Simulation summary

r2SCAN gives Ga3P2As (I-4m2, no. 119) an elastic Debye temperature of 401.6 K.
PBE predicts that RuAs4 (P-1) has a mean electron effective mass of 0.40 electron masses.
PBE+U gives R-phase bismuth ferrite (-1% uniaxial strain along [0001]) a largest spin moment on one atom of 4.122 μB. In experiments on unstrained BiFeO3 (rhombohedrally distorted perovskite, R3c), the ordered moment is 4.11 μB (single crystal, for Fe).
LAK gives Nb2TaVN4 (P-6m2, no. 187) (P-6m2 order with 18% unlike pairs) a density of states within about 0.4 eV of the Fermi level of 0.118 states/eV per atom.